First-principles data

Within an estimate of Ce³⁺'s light (PBEsol ΔSCF and a learned potential's force constants), Sr3YScO6 [R-3c] is found to have an estimated Ce³⁺ Stokes shift of 0.20 eV and an est. emission FWHM per band (Ce³⁺ doublet, 300 K) of 189 meV.
Sr3CuZn2Si3 [Cmcm] was studied in DFT (r2SCAN), where its enthalpy of formation equals -0.48 eV atom⁻¹.
Within DFT (r2SCAN), orthorhombic BeS₃Zn₂ [Cmc2₁, no. 36] is found to have a modulus of elasticity in shear of 42 GPa and a Young modulus of 107 GPa.
Within DFT (r2SCAN), orthorhombic Ni₃Pt₅ [Cmmm, no. 65] is found to have a largest atomic magnetic moment of 1.06 μ_B, a magnetisation μ_0M of 0.49 T, an absolute value of the spin polarization at E_F of 53 % and a ferromagnetic stabilization energy relative to the lowest competing magnetic order of 30 meV per magnetic atom.
Within DFT (r2SCAN), Ruddlesden–Popper O₇Sr₃Ti₂ [I4/mmm, no. 139] is found to have an enthalpy of formation of -3.40 eV atom⁻¹.
hexagonal zinc oxide [P6₃, no. 173] was studied in hybrid DFT (HSE06), where its volume per atom equals 12.4 Å3/atom. Measurements on ZnO (P63mc) find a volume of 11.90 Å³/atom (293 K, diffraction).
Within DFT (r2SCAN), orthorhombic BaSc₂Se₄ [Pmmn, no. 59] is found to have a volume per atom of 29.3 Å3/atom.
Within DFT (r2SCAN), triclinic CoO₇Ti₃ [P1̄, no. 2] is found to have an enthalpy of formation of -2.91 eV atom⁻¹.
a monoclinic Al₅As₃SnTe(010) slab [Cm, no. 8] was studied in DFT (r2SCAN) (remark: on (010), N next to Al, H to As), where its kinetic barrier to dissociation of surface-bound NH₃ with the r2SCAN meta-GGA equals 0.96 eV, its transition-state (TS) energy for NH₃ splitting at the r2SCAN level equals -0.72 eV and its final-state energy for NH₃ dissociation onto adjacent sites (r2SCAN) equals -1.13 eV.
The (1-210) surface of AgAu6Sc7O14 [P-1] was studied in DFT (r2SCAN), where its E_surf equals 0.97 J m-2.
Within DD-r²SCANH with spin-orbit coupling, orthorhombic HgO₁₂Si₆ [Cmc2₁, no. 36] is found to have a calculated VBM–CBM gap of 5.38 eV.
tetragonal As₂CsOs₂ [I4/mmm, no. 139] was studied in DFT (r2SCAN), where its enthalpy of formation equals -0.21 eV atom⁻¹.
The (111) surface of IrCuBe2 [Fm-3m] was studied in DFT (r2SCAN), where its E_surf equals 2.05 J m-2.
Within the study of doping limits (r²SCAN+rVV10, against HSE06's band edges), Hf7Pd8Sn4Sb4 [I-4m2] is found to have a p-type dopability limit above the valence band edge of 0.51 eV and an E_CBM − E_pin for n-type doping of -0.05 eV.
Within DFT (r2SCAN), monoclinic Co₂Ga₇Mg₃ [C2/c, no. 15] is found to have a net magnetization of 0.00 μB per atom.
Na2GaAlO4 [P2/m] was studied in G0W0 with spin-orbit coupling, where its calculated VBM–CBM gap equals 6.91 eV.
alpha-BiO₅PbV was studied in DFT (r2SCAN), where its bulk modulus B equals 48 GPa.
CuAl2-type dichromium boride was studied in DFT (r2SCAN), where its modulus of elasticity in shear equals 205 GPa and its Young modulus equals 506 GPa.
Within HSEsol, triclinic La₃O₂₄ThW₆ [P1, no. 1] is found to have a volume per atom of 14.6 Å3/atom.
Within r²SCAN+rVV10, with faces that a learned potential relaxed and DFT didn't, K2Mo6Se3S3 [P-6] is found to have an energy of formation of a 5 nm nanocrystal based on surface slabs optimised with an ML potential instead of DFT of -0.794 eV atom⁻¹.
tetragonal BiNi₄Ta [P4/nmm, no. 129] was studied in DFT (r2SCAN), where its volume per atom equals 15.4 Å3/atom.
trigonal IIrSb [P3̄m1, no. 164] was studied in r²SCAN+rVV10, where its net magnetization equals 0.00 μB per atom.
Within G0W0 from r²SCAN (with r²SCAN's spin-orbit coupling added), triclinic Cs₄Se₃Zn [P1̄, no. 2] is found to have a calculated G0W0+SOC direct band gap of 3.57 eV and a calculated offset of the smallest direct gap above the band gap in G0W0 with SOC of 0.00 eV.
Within DFT (r2SCAN), triclinic I₆LaSb [P1, no. 1] is found to have an enthalpy of formation of -1.05 eV atom⁻¹.
triclinic Ag₂Al₂Be₃Te₈Zn [P1, no. 1] was studied in r²SCAN+rVV10, where its volumetric mass density equals 5.35 g/cm^3, its formation energy with respect to competing phases equals 27 meV/atom and its cohesive energy (E_coh) equals 3.36 eV atom⁻¹.
Within DFT (r2SCAN), a tetragonal O₆Tl₂W(101) slab [P4₂/mnm, no. 136] is found to have an E_vac − E_VBM of 6.68 eV.
Within r²SCAN+rVV10, CsRh4Pd6Zn4As4 [I4/mmm] is found to have a net magnetization of 0.00 μB per atom.
monoclinic BiKNaS₂ [Pc, no. 7] was studied in r²SCAN+rVV10, where its volume per atom equals 28.8 Å3/atom.
Within hybrid DFT (HSE06), triclinic AlBr₆NiTl [P1̄, no. 2] is found to have a calculated direct gap E_g^dir of 3.64 eV and a calculated energy gap including spin-orbit interaction of 3.04 eV.
tetragonal AgCd₂GaO₄ [I4̄2m, no. 121] was studied in DFT (r2SCAN), where its E_form of the lowest-energy stoichiometric antisite pair equals 0.49 eV.
Ni3Sn-type Pt₃U was studied in DFT (PBEsol) (remark: the magnetic order is undecided), where its largest atomic magnetic moment equals 1.19 μ_B, its magnetisation μ_0M equals 0.22 T, its absolute value of the spin polarization at E_F equals 64 % and its ferromagnetic stabilization energy relative to the lowest competing magnetic order equals 2 meV per magnetic atom. As measured, it has an ordered moment of 0.02 μB (single crystal, for U, approximate, neutron diffraction).
monoclinic Cs₈FH₇S₄Se₃ [Pm, no. 6] was studied in r²SCAN+rVV10, where its enthalpy of formation equals -1.07 eV atom⁻¹.